Computed values

Experiment gives Ge3N4 (P63/m) a = 8.028, c = 3.077 Å (β). Experiment gives Ge3N4 (phase not stated) a density of 5.2 g/cm³.
Task: estimate the DFT-PBEsol result for β-Ge3N4 (initial symmetry P63/m).
Answer: lattice parameter along the a axis 8.057 Å, unit-cell parameter c 3.085 Å, density ρ 5.246 g/cc, average nearest-neighbour interatomic distance 1.837 Å and shortest interatomic distance involving Ge 1.835 Å

As measured, Zr0.5Ti0.5O2 (orthorhombic, Pbcn) has a density of 5.15 g/cm³ (theoretical density from unit cell).
Task: estimate the DFT-PBEsol result for tetragonal ordered Zr0.5Ti0.5O2 (I-4m2, No. 119).
Answer: lattice parameter along the a axis 3.880 Å, unit-cell parameter c 10.13 Å, density ρ 4.421 g/cc, average nearest-neighbour interatomic distance 1.976 Å, shortest bond length from Ti to its first coordination sphere 1.961 Å and longest Ti bond length in the first coordination shell 1.974 Å

Q: What does PBE+D3(BJ) give for monoclinic HgPBr (Cm, No. 8) (+0.75% equibiaxial strain in (001))?
A: The lattice parameter along the a axis is 7.682 Å, the unit-cell edge length b is 4.415 Å, the unit-cell parameter c is 5.731 Å, the density ρ is 5.968 g/cc, the average nearest-neighbour interatomic distance is 2.392 Å and the shortest bond length from Hg to its first coordination sphere is 2.564 Å.

Task: estimate the DFT-PBE result for rhombohedral ordered CdS0.75Se0.25 (R3m, No. 160) (+2% equibiaxial strain in (0001)).
Answer: lattice parameter along the a axis 4.325 Å, unit-cell parameter c 81.85 Å, density ρ 4.695 g/cc, average nearest-neighbour interatomic distance 2.591 Å, shortest bond length from S to its first coordination sphere 2.572 Å and longest S bond length in the first coordination shell 2.612 Å

When LaFeO3 (orthorhombic perovskite, Pbnm, Pnma) at ambient pressure is measured, the density is 6.705 g/cm³ (powder, XRD Rietveld refinement).
Task: estimate the DFT-PBE result for cubic perovskite LaFeO3 (external pressure of 2.5 GPa) (remark: doubtful: the k-mesh, or the interpolation on it, may be too coarse).
Answer: lattice parameter along the a axis 3.861 Å, density ρ 7.003 g/cc, average nearest-neighbour interatomic distance 2.090 Å, shortest bond length from O to its first coordination sphere 1.930 Å, longest O bond length in the first coordination shell 1.930 Å and ΔV/V_0 -1.481 %

When ZrTe (P63/mmc) is measured, a = 3.953, c = 6.647 Å (NiAs type, 298 K).
Task: estimate the DFT-PBE result for NiAs-type ZrTe.
Answer: lattice parameter along the a axis 3.756 Å, unit-cell parameter c 7.927 Å, density ρ 7.505 g/cc and average nearest-neighbour interatomic distance 2.938 Å

Task: estimate the DFT-PBEsol result for SiCO4 (P21) (+1.2% biaxial strain in the (001) plane).
Answer: lattice parameter along the a axis 4.532 Å, unit-cell edge length b 4.320 Å, unit-cell parameter c 6.176 Å, density ρ 2.859 g/cc, average nearest-neighbour interatomic distance 1.457 Å and shortest bond length from O to its first coordination sphere 1.372 Å

When Li2TiO3 (C2/c) is measured, a = 5.049, b = 8.807, c = 9.715 Å (powder X-ray diffraction, on the paper's own axes) and the density is 3.42 g/cm³.
Task: estimate the DFT-PBE result for β-Li2TiO3 (C2/c).
Answer: lattice parameter along the a axis 5.088 Å, unit-cell edge length b 8.836 Å, unit-cell parameter c 9.799 Å, density ρ 3.363 g/cc, average nearest-neighbour interatomic distance 2.009 Å and lattice angle β of the conventional cell 100.3 °

Q: What does DFT-PBE give for tetragonal KCuMoN2 (P-4m2, No. 115)?
A: The lattice parameter along the a axis is 3.659 Å, the unit-cell parameter c is 6.262 Å, the density ρ is 4.487 g/cc, the average nearest-neighbour interatomic distance is 2.214 Å, the shortest bond length from Cu to its first coordination sphere is 2.051 Å and the longest Cu bond length in the first coordination shell is 2.051 Å.

Q: What does DFT-PBE give for rhombohedral Pt3Pb2TeS (R3m, No. 160) (+0.75% equibiaxial strain in (0001))?
A: The lattice parameter along the a axis is 6.357 Å, the unit-cell parameter c is 14.41 Å, the density ρ is 11.45 g/cc, the average nearest-neighbour interatomic distance is 2.558 Å, the shortest bond length from Te to its first coordination sphere is 2.597 Å and the longest Te bond length in the first coordination shell is 2.597 Å.

Task: estimate the DFT (r2SCAN) result for Co3NiSi8 (C2/m) (+0.5% uniaxial strain along [010]).
Answer: lattice parameter along the a axis 12.49 Å, unit-cell edge length b 3.780 Å, unit-cell parameter c 6.500 Å, density ρ 5.060 g/cc, average nearest-neighbour interatomic distance 2.294 Å and shortest bond length from Co to its first coordination sphere 2.285 Å

Task: estimate the DFT-PBEsol result for orthorhombic OsRuB4 (Pmm2, No. 25) (-2% equibiaxial strain in (001)).
Answer: lattice parameter along the a axis 2.799 Å, unit-cell edge length b 4.556 Å, unit-cell parameter c 4.073 Å, density ρ 10.69 g/cc, average nearest-neighbour interatomic distance 1.897 Å and shortest bond length from Ru to its first coordination sphere 2.153 Å

Task: estimate the DFT-PBE result for monoclinic Hf2TiVN4 (P2/m, No. 10) (-1.6% equibiaxial strain in (001)).
Answer: lattice parameter along the a axis 5.234 Å, unit-cell edge length b 3.081 Å, unit-cell parameter c 5.463 Å, density ρ 10.22 g/cc, average nearest-neighbour interatomic distance 2.167 Å and shortest bond length from Hf to its first coordination sphere 2.205 Å

Q: What does DFT-PBE give for MgCd4Te5 (Imm2)?
A: The lattice parameter along the a axis is 4.670 Å, the unit-cell edge length b is 23.32 Å, the unit-cell parameter c is 6.589 Å, the density ρ is 5.147 g/cc, the average nearest-neighbour interatomic distance is 2.846 Å and the shortest bond length from Cd to its first coordination sphere is 2.864 Å.

Q: What does PBE+U give for Ba5Mn2SbO10 (I4/mmm)?
A: The lattice parameter along the a axis is 5.556 Å and the unit-cell parameter c is 19.29 Å.

Q: What does PBE+U give for tetragonal K3Ag2MnF9 (P4/mmm, No. 123)?
A: The lattice parameter along the a axis is 4.325 Å and the unit-cell parameter c is 13.23 Å.